Calculated properties

ordered Mg0.5Zn0.5O [#115], -2% isotropic strain within the (001) plane by rigid-ion Morse (force field) → volume 11.8 Å3/atom
Pt3Ge2 [#63], +1.2% uniaxial strain parallel to [010] by SevenNet-0 (machine-learned potential) → volume 16.7 Å3/atom [experimental value: unstrained Pt3Ge2 (Pnma): volume = 15.83 Å³/atom (diffraction)]
TiPI [#156] by vdW-DF2 → volume 28.1 Å3/atom
SnGeSeTe [Pmm2] by PET-MAD-S 1.6 (machine-learned potential) → volume 28.9 Å3/atom
SiO2 (silica) [#180], +0.8% isotropic strain within the (11-20) plane by MACE-MPA-0 (machine-learned potential) → volume 14.1 Å3/atom [experimental value: unstrained SiO2 (P6222): volume = 13.23 Å³/atom (diffraction)]
cubic LAO by PBEsol → volume 10.8 Å3/atom [experimental value: volume = 11.08 Å³/atom (diffraction)]
Al4N2PAs [#6] by PBEsol → volume 15.4 Å3/atom
SbAsTa2O8 [#1] by LDA → volume 12.4 Å3/atom
ordered Sn0.5Ge0.5O2 [#65] by PBE → volume 11.2 Å3/atom
AgZnPt2 [#123] by PBE → volume 15.7 Å3/atom
ZnK4P2 [#166], +0.5% isotropic strain within the (0001) plane by PBEsol → volume 33.5 Å3/atom [experimental value: unstrained ZnK4P2 (R-3m): volume = 34.53 Å³/atom (diffraction)]
BiNbO4 (bismuth niobate) [#65] by PBEsol → volume 14.0 Å3/atom [experimental value: BiNbO4 (P-1): volume = 13.55 Å³/atom (diffraction)]
wurtzite Si0.5Ge0.5 [#186], -2.25% uniaxial strain parallel to [1-100] by PET-MAD-S 1.6 (machine-learned potential) → volume 21.1 Å3/atom
NbTaCu2S6 [#26], +1.6% uniaxial strain parallel to [010] by PET-OMAD-S (machine-learned potential) → volume 19.1 Å3/atom
HgCdSSe [#156], +2% isotropic strain within the (0001) plane by LAK → volume 29.7 Å3/atom
Mo2W2Ta [#12], -0.8% isotropic strain within the (001) plane by PET-OMat-S (machine-learned potential) → volume 16.2 Å3/atom
IrFeP [#38], -1% isotropic strain within the (001) plane by PET-OMat-S (machine-learned potential) → volume 12.7 Å3/atom
RuWNb2O8 [#35], +2% isotropic strain within the (001) plane by PBE → volume 11.8 Å3/atom
Hf4Co4Ge7 [#139], -0.5% isotropic strain within the (001) plane by PET-OMat-S (machine-learned potential) → volume 15.0 Å3/atom
ordered Ga0.5In0.5Sb [#156] by PET-OMAD-S (machine-learned potential) → volume 31.5 Å3/atom
ordered Zr0.25Ti0.75O2 [#21], +1.5% uniaxial strain parallel to [010] by PBEsol+U → volume 12.2 Å3/atom
TiFe [Pm-3m], +3.6% biaxial strain in the (001) plane by AM05 → volume 13.1 Å3/atom [experimental value: unstrained TiFe (Pm-3m): volume = 13.18 Å³/atom (diffraction)]
AlGaAs2 [Cm], Cm order with 56% unlike pairs by PBEsol → volume 23.0 Å3/atom
InAuNi [#194] by RPBE → volume 18.0 Å3/atom
NbTe2 (niobium ditelluride) [#160] by PBE+D3(BJ) → volume 25.3 Å3/atom [experimental value: NbTe2 (C2/m): volume = 26.20 Å³/atom (diffraction)]
CuSiO3 (copper metasilicate) [#44] by r²SCAN → volume 8.6 Å3/atom [experimental value: CuSiO3 (R-3): volume = 15.50 Å³/atom (diffraction)]
AlGa3P2As2 [#156] by PBEsol → volume 21.4 Å3/atom
RbLiSO [P3m1] by SevenNet-0 (machine-learned potential) → volume 24.6 Å3/atom
WTaTi [#74], -2.4% uniaxial strain parallel to [001] by SevenNet-l3i5 (machine-learned potential) → volume 17.0 Å3/atom
GaIn3P3Sb [#6], -1% uniaxial strain parallel to [010] by PET-MAD-S 1.6 (machine-learned potential) → volume 26.3 Å3/atom
simple cubic antimony by PBEsol → volume 28.7 Å3/atom [experimental value: volume = 31.55 Å³/atom (diffraction)]
SnCl4 (tin(IV) chloride) [#215] by LDA → volume 26.3 Å3/atom